Calculated properties

Compound	Space group	Case	Theory	Remark	Result	lab value
LiZnPS4	I-4	-	DFT-PBEsol	-	unit cell dimension a 5.723 Å; c lattice constant 8.891 Å; density 2.640 g/cm3; average distance from each atom to its closest neighbor 2.143 Å; shortest P–X distance (X in the first shell) 2.053 Å; longest P–X distance (X = first-shell neighbor) 2.053 Å	a = 5.738, c = 8.914 Å (diffraction)
NbCr2MoP4	Pm	at 6 GPa	DFT-PBEsol	-	magnetic moment per atom 0.22 μB per atom	-
monoclinic Pt8GeSi7	Pm	-2.4% biaxial strain parallel to (001)	SevenNet-0 (machine-learned potential)	-	mean atomic volume 15.6 Å³/atom	-
B2 YRh	Pm-3m	-	SevenNet-0 (machine-learned potential)	without LO-TO splitting	highest phonon wavenumber at q = 0 (without LO–TO splitting) 113 cm-1	-
TiMn2	P63/mmc	-2.25% biaxial strain in the (0001) plane, other dimensions held	DFT (LDA)	-	calculated energy gap 0.00 eV	-
fcc Cu	-	+2% biaxial strain in (001), no Poisson relaxation	DFT-PBEsol	-	average distance from each atom to its closest neighbor 2.541 Å; shortest Cu–X distance (X in the first shell) 2.541 Å; longest Cu–X distance (X = first-shell neighbor) 2.566 Å	-
trigonal MgZnO2	P3m1	+2% biaxial strain parallel to (0001)	DFT-PBE	-	out-of-plane strain normal to (0001) -2.201 %	-
ZnO	-	2D form, strained +1.5% along both in-plane axes	HSE06@PBE	-	ionization potential 5.72 eV	-
hexagonal Hf3P2S3	P-62m	-	PET-OMat-S (machine-learned potential)	-	lowest zone-center optical phonon frequency (negative if imaginary) 64.33 cm-1	-
YAlN2	Ima2	-	PET-OMAD-S (machine-learned potential)	-	G_VRH 31.47 GPa; Hill Young's modulus E_H 87.77 GPa; highest Γ-point phonon frequency of the simulation cell 671.3 cm-1; total energy with respect to the R3m-ordered phase -27.16 meV per atom; Poisson's ratio (Voigt–Reuss–Hill average) 0.394; polycrystalline longitudinal elastic wave velocity v_l 6.509 km/s	-
rhombohedral SrGa2PbO6	R-3	at 3 GPa	DFT-HSE06	-	calculated energy gap 3.76 eV	-
cubic Cs4SnS4	P-43m	+3.6% biaxial strain in (001), no Poisson relaxation	HSE06@PBE	-	calculated direct band gap 3.280 eV	-
W2MoS3Se3	-	sheet, -1.2% uniaxial strain in its plane, at right angles to a shortest lattice vector	Stillinger-Weber (force field)	-	strain energy per atom 1.523 meV per atom; uniaxial membrane stress (negative in compression) -1.372 N/m	-
Ba2SiVS6	P-3m1	-	DFT (LDA)	doubtful: it includes the strain energy of another functional's geometry	ΔH_f -1.43 eV atom⁻¹	-
monoclinic LiBi2NbO6	Pm	+3% biaxial strain parallel to (010)	DFT-PBEsol	-	unit cell dimension a 5.549 Å; b-axis lattice constant 3.654 Å; c lattice constant 8.284 Å; density 6.124 g/cm3; average distance from each atom to its closest neighbor 2.027 Å; shortest Li–X distance (X in the first shell) 1.958 Å	-
trigonal CdZnTe2	P3m1	-	DFT-PBE	-	mean atomic volume 32.9 Å³/atom	-
MoMn	Cmmm	-	DFT-PBE	-	ΔH_f 0.12 eV atom⁻¹	-
trigonal GaAl2NSb2	P3m1	-	DFT-PBE	-	mean atomic volume 23.1 Å³/atom	-
NbMoC2	P4/mmm	-	DFT-PBEsol	-	ΔH_f -0.28 eV atom⁻¹	-
trigonal PbSi2	P3m1	using the SnSi2 cell parameters	DFT-PBEsol	-	density of states within about 0.4 eV of the Fermi energy 0.172 states/eV per atom	-
L21 TiCo2Sn	-	at 4.5 GPa	DFT-PBE	-	magnetic moment per atom 0.50 μB per atom	TiCo2Sn (L2_1 full Heusler, Fm-3m) at ambient pressure: saturation moment per atom 0.4875 μB
rhombohedral CaZn3O4	R3m	-	r²SCAN0	-	calculated direct band gap 3.648 eV	-
orthorhombic Ag3Cu3Sn2	Pmm2	-	SCAN	doubtful: it includes the strain energy of another functional's geometry	ΔH_f 0.09 eV atom⁻¹	-
monoclinic SnSi5	P2_1/m	-	GW (G0W0@PBE)	-	calculated direct band gap 0.766 eV	-
gamma-Cu3Sn	-	-	PW91	-	density of states within about 0.2 eV of the Fermi energy 0.211 states/eV per atom; average band velocity magnitude at E_F 12.44 10⁵ m/s	-
hexagonal YMn3V3Ge6	P6mm	-	PET-OMat-S (machine-learned potential)	-	ΔH_f -0.40 eV atom⁻¹	-
cubic Pb2TiBiO6	Fm-3m	at 4 GPa	MACE-MPA-0 (machine-learned potential)	-	mean atomic volume 14.0 Å³/atom	-
rhombohedral BiTiO3	R3m	-	r²SCAN+rVV10	-	calculated energy gap 0.00 eV	-
rhombohedral MnS	R-3m	-	DFT-PBEsol	-	magnetic moment per atom 0.00 μB per atom	-
trigonal ScGe2SbTe5	P3m1	-	DFT (LDA)	doubtful: it includes the strain energy of another functional's geometry	ΔH_f -0.39 eV atom⁻¹	-
tetragonal CaPd2P2	I4/mmm	+3% biaxial strain parallel to (001)	DFT-r2SCAN	without LO-TO splitting	highest phonon wavenumber at q = 0 (without LO–TO splitting) 441 cm-1	-
GeSi3	R3m	+0.75% biaxial strain in the (0001) plane	DFT-PBEsol	-	mean atomic volume 20.9 Å³/atom	-